Simulation summary

According to DFT-PBEsol, Hg₃S₂Se (P3̄m1) (on the lattice of Pb3S2Se) (remark: doubtful) has a Fermi-level density of states of 0.652 states/eV per atom.

According to DFT-r2SCAN, SrFeO₂ (P4/mmm) has a Fermi-level density of states of 0.968 states/eV per atom, an average electron speed at the Fermi level of 1.427 10⁵ m/s, a spin polarization near E_F of -99.70 % and a maximum local spin moment of 3.587 Bohr magnetons. When it is measured, the ordered moment is 3.6 μB (for Fe, 10 K, neutron powder diffraction).

According to DFT-r2SCAN, NiAs-type AlP (P6₃/mmc) has a Fermi-level density of states of 0.119 states/eV per atom and a total energy per atom referenced to the wurtzite (B4) structure of 304.5 meV/atom.

At the DFT-PBE level, Mg₃ScAg₄ (Im3̄m) shows a Fermi-level density of states of 0.625 states/eV per atom.